r2SCAN+U gives cobalt iron oxide (CoFe3O6) (space group P-1) a magnetisation μ0M of 0.12 T and an E(lowest non-FM order) − E(FM) of -261 meV per magnetic atom.
r²SCAN gives Cs2Ag2F13 (space group C2) a calculated VBM–CBM gap of 2.01 eV.
r2SCAN+rVV10 gives SrSiN2 (space group I-42d) an E_f of -1.41 eV/atom.
HSE06 gives Ba3In2S5Cl2 (space group I4/mmm) a calculated VBM–CBM gap of 0.16 eV.
r2SCAN+rVV10 gives aluminum niobium oxide (AlNbO4) (space group Cmc21) a magnetic moment per atom of 0.00 μB/atom.
r²SCAN predicts that the V-Mn-Co-Ga compound VMnCoGa (space group F-43m) has a cell volume per atom of 12.3 Å³ per atom.
Experimentally, MgAl2O4 (spinel, Fd-3m) has a bulk modulus of 194 GPa (K' fixed at 4, high-pressure X-ray diffraction). r²SCAN predicts that MgAl2O4 (space group R3m) has a K0 of 201 GPa.
r2SCAN+U gives barium nickel iron oxide (BaNi3FeO8) (space group C2/m) a cell volume per atom of 13.8 Å³ per atom.
r²SCAN gives Sc3RhPd2Al3 (space group P-62m) a crystal density of 5.64 g/cm3, an energy of cohesion of 4.95 eV/atom and a N(EF) of 0.89 per eV per atom.
r2SCAN+rVV10 gives (C6H2O2Cl2)(Cl2) (space group P-1) a magnetic moment per atom of 0.00 μB/atom.
r2SCAN+U gives GaCr(HF2)F5 (space group Pc) a cell volume per atom of 11.6 Å³ per atom.
r2SCAN+rVV10 gives TiSBr (space group P3m1) (remark: the magnetic order is undecided) an E(lowest non-FM order) − E(FM) of 3 meV per magnetic atom.
r²SCAN predicts that sodium silver iodide (Na2AgI4) (space group Cm) has a crystal density of 4.32 g/cm3, an energy relative to the most stable decomposition products of 20 meV per atom and an energy of cohesion of 2.35 eV/atom.
r²SCAN predicts that double perovskite NaPr2IrO6 has a transport spin polarization for the optimal current direction of 0.0 %, a maximum altermagnetic spin splitting of 0.00 eV, a mean altermagnetic band splitting of 0.000 eV and an energy by which the lowest altermagnetic ordering is favored over its best non-AM competitor of -11.5 meV per magnetic atom.
r2SCAN+rVV10 predicts that cesium ytterbium bromide (CsYbBr3) (space group Pnma) has a magnetic moment per atom of 0.00 μB/atom.
r²SCAN predicts that Li2BeSiO4 (space group C2221) has a magnetic moment per atom of 0.00 μB/atom.
r²SCAN gives α-MoCl3 a largest hopping integral in the frontier d bands of 0.278 eV, a frontier d-level spread of 0.09 eV, a W (frontier d-orbital bandwidth) of 1.23 eV and a number of dimensions spanned by the strong hopping paths of 2.
Experiment gives Na2S2 (R-3m) a volume of 26.23 Å³/atom (diffraction). r2SCAN+rVV10 gives beta-Na2S2 (space group P63/mmc) a cell volume per atom of 21.5 Å³ per atom.
r2SCAN+rVV10 gives VW4S8Cl2 (space group P3m1) a cell volume per atom of 18.4 Å³ per atom.
r2SCAN+U predicts that rubidium iron rhenium oxide (RbFeReO5) (space group C2/m) has a largest atomic magnetic moment of 3.71 Bohr magnetons, a magnetisation μ0M of 0.00 T and an E(lowest non-FM order) − E(FM) of -25 meV per magnetic atom.
r2SCAN+rVV10 gives CsAg2AuTe2 (space group P-1) a crystal density of 7.14 g/cm3, an energy relative to the most stable decomposition products of 31 meV per atom and an energy of cohesion of 3.09 eV/atom.
r2SCANh gives Sr2SeS (space group R-3m) an E_f of -2.45 eV/atom.
r2SCAN+rVV10 gives cesium rubidium fluoride (CsRb4F5) (space group P4/m) a cell volume per atom of 19.7 Å³ per atom.
PBE+U gives CoGe(BO3)2 (space group R-3) a wavenumber of the strongest IR band of 1206 1/cm, a band strength A of the most intense infrared absorption of 5317 km/mol per formula unit, a volume-normalized sum of all IR mode intensities of 94.30 km/mol per Å³, a strongest IR peak intensity normalized to the sum of all IR intensities of 62 % and a highest Γ-point phonon frequency without LO–TO splitting of 1206 1/cm.
r²SCAN predicts that titanium tantalum oxide (TiTa2O6) (space group P42/mnm) has a magnetic moment per atom of 0.00 μB/atom.
r2SCANh gives Ba2(SeO3)(SeO4) (space group P21/m) a magnetic moment per atom of 0.00 μB/atom.
r²SCAN gives rubidium potassium sulfide (Rb2K4S3) (space group C2/m) a crystal density of 2.19 g/cm3 and an energy of cohesion of 2.77 eV/atom.
r²SCAN gives neptunium rhenium boride (NpReB4) (space group Pbam) a crystal density of 12.36 g/cm3, an energy of cohesion of 6.69 eV/atom and a N(EF) of 0.30 per eV per atom.
r2SCAN+rVV10 predicts that Pr2BC (space group C2/m) has a cell volume per atom of 22.4 Å³ per atom.
r2SCAN+U predicts that samarium manganese oxide (Sm2Mn3O8) (space group C2/m) has an E_f of -2.68 eV/atom.
r²SCAN gives ZrFe5P2 (space group R-3m) a cell volume per atom of 12.8 Å³ per atom.
r²SCAN gives barium palladium antimonide (BaPd2Sb2) (space group I4/mmm) (spin-restricted) an E_f of -0.86 eV/atom.